HSE06 predicts that orthorhombic Cu<sub>2</sub>ZnGeSe<sub>2</sub>S<sub>2</sub> in Pmn2<sub>1</sub> has a calculated smallest direct gap of 1.45 eV and a calculated band-gap energy (incl. SOC) of 1.44 eV. In experiments on Cu2ZnGeSe2S2 (alloy, I-4), the band gap is 1.69 eV (film, external quantum efficiency edge).